{"compound": "FeNi", "space_group": "P4/nmm", "method": "r²SCAN", "magnetic moment per atom [μB/atom]": 1.8, "measured": "Fe0.5Ni0.5 (alloy, Fm-3m): saturation moment per atom = 1.65 μB (magnetisation)"}
{"compound": "ScZr2Ni9", "space_group": "P63/mmc", "method": "r²SCAN", "magnetic moment per atom [μB/atom]": 0.0}
{"compound": "Ba2Y2Mn4O11", "space_group": "Cmmm", "method": "r2SCAN+U", "magnetic moment per atom [μB/atom]": 0.0}
{"compound": "NbPd2Zn", "space_group": "P4/mmm", "method": "r²SCAN", "magnetic moment per atom [μB/atom]": 0.0}
{"compound": "IrAu4Zn5", "space_group": "P2/m", "method": "r²SCAN", "magnetic moment per atom [μB/atom]": 0.0}
{"compound": "NaHgAs", "space_group": "P63/mmc", "method": "PBE", "magnetic moment per atom [μB/atom]": 0.0}
{"compound": "CdZnPN3", "space_group": "P21", "method": "HSEsol", "magnetic moment per atom [μB/atom]": 0.0}
{"compound": "K4PdSn4", "space_group": "I222", "method": "r²SCAN", "magnetic moment per atom [μB/atom]": 0.0}
{"compound": "CaMg2Bi2", "space_group": "P-3m1", "method": "r2SCAN+rVV10", "magnetic moment per atom [μB/atom]": 0.0}
{"compound": "Eu2VO4", "space_group": "I4/mmm", "method": "r2SCAN+rVV10", "magnetic moment per atom [μB/atom]": 2.1}
{"compound": "K3Ag3P2", "space_group": "R-3m", "method": "HSE06", "magnetic moment per atom [μB/atom]": 0.0}
{"compound": "Pt6Si2B", "space_group": "P-62m", "method": "r²SCAN", "magnetic moment per atom [μB/atom]": 0.0}
{"compound": "yttrium(III) selenide", "space_group": "Immm", "method": "r2SCAN+rVV10", "magnetic moment per atom [μB/atom]": 0.0}
{"compound": "La2Cu2O5", "space_group": "C2/c", "method": "r2SCAN+rVV10", "magnetic moment per atom [μB/atom]": 0.0}
{"compound": "buetschliite-type K2Mn(SeO3)2", "method": "r2SCAN+U", "magnetic moment per atom [μB/atom]": 0.0}
{"compound": "TiTaB4", "space_group": "P6/mmm", "method": "PBE", "magnetic moment per atom [μB/atom]": 0.0}